Computed values

r2SCAN+rVV10 predicts that Ba₂HgO₃ (barium mercury oxide) in Immm has a lowest optic-mode frequency ω_opt,min of -129 cm-1 and a highest phonon frequency at Γ with the non-analytical term correction of 508 cm-1.

r2SCAN predicts that Y₄NiZn₃ intermetallic in Im3̄m has a crystal density of 5.84 g/cm3, a decomposition energy ΔEd (compound minus competing phases) of 28 meV/atom, an E_coh of 3.55 eV/atom and a D(EF) of 0.73 per eV per atom.

r2SCAN predicts that Li₂PtSn intermetallic in P4₂/mmc has a magnetic moment per atom of 0.00 μB per atom.

r2SCAN+rVV10 gives K₃P₁₁ (potassium phosphide) in R32 a magnetic moment per atom of 0.00 μB per atom.

r2SCAN predicts that YMn2H6 in F-43m has a highest Γ-point phonon frequency without LO–TO splitting of 1764 cm-1, a lowest optic-mode frequency ω_opt,min of 120 cm-1 and a frequency ω for in-phase motion of hydrogen and its periodic copies of 1161 cm-1.

r2SCAN+rVV10 gives Ge₂P₂S₆ in C2/m a heat of formation of -0.25 eV/atom.

G0W0 with spin-orbit coupling predicts that Ba₂AsCl in P6₃/mmc has a calculated bandgap of 2.30 eV.

r2SCAN predicts that CaBeSi in P4/nmm has a mean atomic volume of 18.1 Å³ per atom.

linear response in PBEsol gives perovskite CaPdH₃ in Pm3̄m an electron-phonon coupling constant of 0.27.

r2SCAN, of the electrons alone, at long wavelengths predicts that Cs₂NaSc₃Hf₂S₁₀ in Cm has a birefringence of 0.509 and a refraction index of 2.253.

r2SCAN predicts that AgTeS in P2/m has a crystal density of 5.83 g/cm3, an E_coh of 2.70 eV/atom and a D(EF) of 0.497 per eV per atom.

r2SCAN predicts that ZrCuSn intermetallic in P6₃mc has a minimum over directions of the r2SCAN phonon-limited resistivity ρ at 300 K of 21.42 micro-ohm cm, a maximum-to-minimum directional resistivity ratio from the r²SCAN functional of 4.89, a ρph(77 K) from Ziman's formula with r2SCAN of 8.05 micro-ohm cm, a temperature coefficient of the phonon-limited resistivity at 300 K in r2SCAN of 0.35 % per K, an electron transport lifetime τtr at 300 K (Drude model, r2SCAN) of 13.1 fs and a ħω_p (r²SCAN) of 2.86 eV.

r2SCAN+rVV10 gives Ca(ClO₂)₂ in Ccce (remark: without LO-TO splitting) a top zone-centre optical mode of 854 cm-1.

r2SCAN gives Sr₃O(O₂)₂ in C2/m a crystal density of 4.77 g/cm3.

HSE06 gives RbMoSbO6 in Ima2 a calculated smallest direct gap of 3.95 eV.

r2SCAN predicts that alpha-V2O5 in Pmmn has a mean atomic volume of 12.7 Å³ per atom. Experimentally, it has a volume of 12.91 Å³/atom (diffraction).

vdW-DF3-opt2 gives BaSn₂As₂ (barium tin arsenide) in R3̄m a mean atomic volume of 29.6 Å³ per atom.

PBE gives CsPt₂Bi₂ intermetallic in I4/mmm (wavelength: 1550, thickness: 10) a b* of 10, a CIE 1976 a,b chroma of 10, a planar-surface αs of 56 %, a visible light transmission (VLT) at 10 nm film thickness of 35 %, a width of the hyperbolic energy window of 0.29 eV and a reflectance contrast between polarisations at 1550 nm of 72 points.

r2SCAN+rVV10 gives Cs₃BaSbTe in P6̄m2 a magnetic moment per atom of 0.00 μB per atom.

r2SCAN+rVV10 predicts that KNaSe (potassium sodium selenide) in P4/nmm has a heat of formation of -1.31 eV/atom.

DD-r2SCANH with spin-orbit coupling gives Cs4GeI3Br3 in R3c a smallest vertical gap relative to the band gap Eg, both from DD-r2SCANH of 0.00 eV.

r2SCAN predicts that NaCuZrS₃ (sodium copper zirconium sulfide) in Cmcm has an ε∞ of 7.97.

r2SCAN predicts that Nb₂Sb₃S₄Cl in P6̄m2 has a width of the hyperbolic energy window of 0.77 eV, a CIE 1976 a,b chroma of 3, a L* of 78, a redness (a*) of 0.00, a b* of 3 and a minimum ħω_p over polarizations of 0.69 eV.

r2SCAN+rVV10 with independent particles and HSE06's gap, at long wavelengths predicts that Re₂Se₃S in P1̄ (gap: HSE06, wavelength: 589, thickness: 500) has an independent-particle refractive index in the long-wavelength limit of 3.45 and a long-wavelength birefringence in the independent-particle approximation of 0.726.